Calculated properties

| formula | space group | system | functional | remark | result | lab value |
|---|---|---|---|---|---|---|
| MgPb3S4 | R-3m | (10-10) surface, 3.5 Å film | r²SCAN | - | mean distance to the nearest neighbour 2.560 Å; distance between the film's outermost nuclei 3.516 Å; shortest distance between two atoms 2.280 Å | - |
| YTaN2O(110) surface | Pmc2_1, no. 26 | 9.4 Å film | r²SCAN | - | calculated smallest direct gap 2.817 eV | bulk YTaN2O (alloy, Pnma): band gap = 2.1 eV (diffuse reflectance) |
| B3AlNP3 | Amm2 | - | r²SCAN | - | volume 11.8 Å³ per atom | - |
| Au3Sn2Ge2(001) surface | C2/m, no. 12 | 12.5 Å film | HSE06 | - | work function 4.43 eV | - |
| Ga6AlAs5Sb2 | P1, no. 1 | - | HSE06 | - | calculated widest gap near the Fermi level 0.338 eV; calculated gap between filled and empty levels 0.338 eV | - |
| MgYNiCu(110) surface | F-43m, no. 216 | 9.2 Å film | PBEsol | doubtful: the k-mesh, or the interpolation on it, may be too coarse | density of states within about 0.2 eV of the Fermi level 0.723 states/eV per atom | - |
| Sc4FeAl3 | P4/mmm | - | SevenNet-0 (machine-learned potential) | - | bulk modulus 84 GPa | - |
| ordered HgSe0.2Te0.8 | Cm, no. 8 | - | PBEsol+D3 | - | calculated band gap 0.00 eV | - |
| LaVN2(10-10) surface | P3_121, no. 152 | 11.2 Å film | PBEsol | - | density of states within about 0.2 eV of the Fermi level 0.596 states/eV per atom; spin polarisation near the Fermi level -2.06 %; largest spin moment on one atom 0.580 μB | - |
| AlGa3Ge4Se4 | Pm, no. 6 | - | DD-RSH-CAM | - | calculated band gap 1.44 eV | - |
| Hf6MnVN2 | Amm2 | - | r²SCAN+rVV10 | - | net moment 0.57 μB per atom | - |
| NaCaIrH6 | F-43m | neutral Ir-on-Na antisite, 72-atom cell, from the pure elements | HSE06 | doubtful: it includes the strain energy of another functional's geometry | defect formation energy 4.35 eV | - |
| Ir8Rh2Co(001) surface | C2/m, no. 12 | 11.6 Å film | HSE06 | doubtful: it includes the strain energy of another functional's geometry | surface energy 3.05 J/m² | - |
| Sc2Pd3Al | P-3m1 | - | HSE06 | doubtful: it includes the strain energy of another functional's geometry | energy of formation -1.08 eV per atom | - |
| LaY6LuSi8 | Cm, no. 8 | - | r²SCAN | - | mean distance from La to its 6 nearest neighbours 3.053 Å; mean distance from Lu to its 6 nearest neighbours 2.998 Å | - |
| CdHgZn6Se8 | P-42m, no. 111 | Se(i)^0, 32-atom cell, from the pure elements | PBEsol | - | defect formation energy 1.83 eV | - |
| Zr5AlPb2(101) surface | I4/mcm, no. 140 | 4.9 Å film | r²SCAN+rVV10 | - | work function 3.79 eV | - |
| InAl3As2Sb2(11-20) surface | R3m, no. 160 | 8.5 Å film | r²SCAN | - | ionization potential 5.23 eV | - |
| Sn6SiO8 | F-43m, no. 216 | - | OFR2 | doubtful: it includes the strain energy of another functional's geometry | energy of formation -1.57 eV per atom | - |
| Sc6Pd2GaSn3 | I4mm, no. 107 | - | HSE06 | - | calculated band gap 0.00 eV | - |
| MgCr3VS8 | R3m, no. 160 | Pb(Cr), 1 in 6 | r²SCAN | - | lattice constant a 7.255 Å; lattice constant c 17.08 Å; mean distance from the doped site to its 6 nearest neighbours 2.663 Å; change in volume per atom 4.798 % | - |
| Pt2Ag3(001) surface | I4/mmm, no. 139 | 10.3 Å film | r²SCAN | - | surface energy 1.13 J/m² | - |
| Au3Cu(110) surface | Pmmm, no. 47 | 4.1 Å film | EAM (force field) | - | surface energy 1.48 J/m² | - |
| WSi2C3 | Imm2 | (100) surface, 4.6 Å film | r²SCAN | - | mean distance to the nearest neighbour 1.854 Å; distance between the film's outermost nuclei 3.252 Å; shortest distance between two atoms 1.802 Å | - |